Simulation summary

Cs₂K₂ZnBi₂ (R3̄m) | LDA | bulk elastic modulus: 15 GPa
RhPdZnGa (P4mm) | SevenNet-l3i5 (machine-learned potential) | bulk elastic modulus: 156 GPa
Sr₄Ni₂Pt₆Si₃Ge₅ (Fmm2) | MACE-MPA-0 (machine-learned potential) | bulk elastic modulus: 93 GPa
InAl₄AsSb₄ (R3m) | SevenNet-l3i5 (machine-learned potential) | bulk elastic modulus: 47 GPa
PdAu2Sn4 (C2/m) | PBEsol | bulk elastic modulus: 83 GPa
Hf₃Cu (P4/mmm) | PET-OMat-S (machine-learned potential) | bulk elastic modulus: 115 GPa
Zr2TiMoZn2 (Cmmm) | PBEsol | bulk elastic modulus: 131 GPa
Li₂BaSrBi₂ (C2/m) | LC-ωPBE | bulk elastic modulus: 34 GPa
Si3Ge2Sn (I-4m2) | PET-OMAD-S (machine-learned potential) | bulk elastic modulus: 69 GPa
BaOsCoO₆ (P312) | MACE-MPA-0 (machine-learned potential) | bulk elastic modulus: 87 GPa
ordered Al₂Se₁.₅S₁.₅ (Cm) | rVV10 | bulk elastic modulus: 40 GPa
Ta₂Ti₃NbMo₁₀ (Amm2) | MACE-MPA-0 (machine-learned potential) | bulk elastic modulus: 236 GPa
Zr₃Ti₃GaSb₂ (P6̄2m) | SevenNet-0 (machine-learned potential) | bulk elastic modulus: 107 GPa
FeRhCu₂ (I4̄m2) | PBEsol | bulk elastic modulus: 196 GPa
Bi2Te2Se (C2/m) | rev-vdW-DF2 | bulk elastic modulus: 32 GPa; vs expt.: Bi2Te2Se (alloy, R-3m): bulk modulus = 38.3 GPa (synchrotron powder diffraction)
MgZr₃Pt₂PdIn₂ (Amm2) | PBEsol | bulk elastic modulus: 140 GPa
Ta₅WAs₆ (Amm2) | PET-OMAD-S (machine-learned potential) | bulk elastic modulus: 177 GPa
ZrNbMoIr (F4̄3m) | HSE06 | bulk elastic modulus: 229 GPa
Cs₂IrClBr₅ (I4mm) | MACE-MPA-0 (machine-learned potential) | bulk elastic modulus: 10 GPa
Al₂Si₂S₅O (Cm) | SevenNet-l3i5 (machine-learned potential) | bulk elastic modulus: 66 GPa
PtNi₄Cu₄ (I4/mmm) | PBEsol | bulk elastic modulus: 209 GPa
Sc₆Ga₂O (Fm3̄m) | HSE06 | bulk elastic modulus: 86 GPa
Ti₄W₄Co₄Ni₃Pt (Immm) | MACE-MPA-0 (machine-learned potential) | bulk elastic modulus: 216 GPa
Zr3Mn3Ge2Si (P-62m) | r²SCAN (remark: doubtful) | bulk elastic modulus: 123 GPa